compound	space group	system	experiment	theory	remark	result
CrCsP2Te7	C2, No. 5	-	-	HSEsol	-	maximum atom-resolved spin moment 3.281 μ_B
CsCl-type RhFe	-	-	ordered moment = 3.2 μB (CsCl type, for Fe, ferromagnetic phase, neutron diffraction)	revTPSS	-	maximum atom-resolved spin moment 3.210 μ_B
Ni2TiO4	Fd-3m	-	-	LAK	-	maximum atom-resolved spin moment 1.652 μ_B
brucite-type H2MnO2	-	-	ordered moment = 4.95 μB (for Mn, at a low temperature)	LDA	not the ground state	maximum atom-resolved spin moment 4.370 μ_B
H4MnO2Br2	C2/m	-	-	HSE06	-	maximum atom-resolved spin moment 4.595 μ_B
GaAlNi2Na4F14	C2/m, No. 12	-	-	HSE06	not the ground state	maximum atom-resolved spin moment 1.756 μ_B
VSnS4	C2/m	sheet, 1 layer	-	HSE06	-	maximum atom-resolved spin moment 1.160 μ_B
InBiSe3	-	Ca_In in a sheet, under -0.8% of biaxial strain in its plane, 1 in 7	-	PBE	-	maximum atom-resolved spin moment 0.051 μ_B
ferroelectric NbLiO3	-	Hf_Nb, 1 in 8	-	PBEsol	-	maximum atom-resolved spin moment 0.094 μ_B
scacchite (MnCl2)	R-3m, No. 166	2D form, 1 layer	-	rev-vdW-DF2	not the ground state	maximum atom-resolved spin moment 4.437 μ_B
MnZrBa2O6	P4/mmm, No. 123	-	-	r²SCAN	not the ground state	maximum atom-resolved spin moment 2.584 μ_B
tetragonal LiH2N	-	C_N, 12.5% C	-	PBEsol	doubtful	maximum atom-resolved spin moment 0.162 μ_B
A-type Sc2O3	-	N_O (6-fold site), 16.7% N	-	PBEsol	doubtful	maximum atom-resolved spin moment 0.657 μ_B
Co3O4	I4_1/amd, No. 141	V_Co^0 (4-fold site), 28-atom cell	-	PBE	-	maximum atom-resolved spin moment 2.451 μ_B
triclinic Al11Mn4	-	-	-	PBE	-	maximum atom-resolved spin moment 0.770 μ_B
CoLiCs2F6	R-3m, No. 166	-	-	PBE+U	-	maximum atom-resolved spin moment 3.251 μ_B
C	-	N substituting for C in a sheet, under +1.5% of biaxial strain in its plane, 3.12% N	-	HSE06	-	maximum atom-resolved spin moment 0.145 μ_B
B2 TiCo	Pm-3m, No. 221	(110) surface plane, 8.4 Å film	-	PBE	-	maximum atom-resolved spin moment 0.636 μ_B
CrSBr	Pmmn	-	ordered moment = 3.09 μB (orthorhombic FeOCl-type, for Cr, 1.8 K, neutron powder diffraction)	MS2	-	maximum atom-resolved spin moment 2.930 μ_B
ScGa3Al2N6	Cm	neutral Ga vacancy (site 3 of 3), 36-atom cell	-	PBE	-	maximum atom-resolved spin moment 0.457 μ_B
FeAgRb4F8	C2/m, No. 12	-	-	PBEsol	not the ground state; doubtful: the moment doesn't fit the electron count, so bands are partly filled on this k-mesh	maximum atom-resolved spin moment 3.709 μ_B
LiNbO3-type TiMnO3	-	-	ordered moment = 3.9 μB (for Mn, at 2 K, by neutron diffraction)	rev-vdW-DF2	-	maximum atom-resolved spin moment 4.133 μ_B
tolbachite (CuCl2)	-	2D form, 2 layers	-	PBE0	-	maximum atom-resolved spin moment 0.655 μ_B
NiAs-type CrTe	P6_3/mmc, No. 194	(11-20) surface plane, 4.0 Å film	-	PBE	-	maximum atom-resolved spin moment 4.298 μ_B
Al4CuCdO8	F-43m, No. 216	-	-	LDA	-	maximum atom-resolved spin moment 0.591 μ_B
beta-MnO2	P4_2/mnm, No. 136	-	ordered moment = 2.34 μB (rutile, for Mn, neutron scattering)	PW91	not the ground state	maximum atom-resolved spin moment 2.739 μ_B
TbYAl8	Imm2	-	-	r²SCAN	-	maximum atom-resolved spin moment 6.072 μ_B; enthalpy of mixing ΔH_mix from the Imma end members TbAl4 and YAl4 -1.176 meV atom⁻¹
brucite-type H2FeO2	-	2D form, 1 layer	-	rev-vdW-DF2	-	maximum atom-resolved spin moment 3.614 μ_B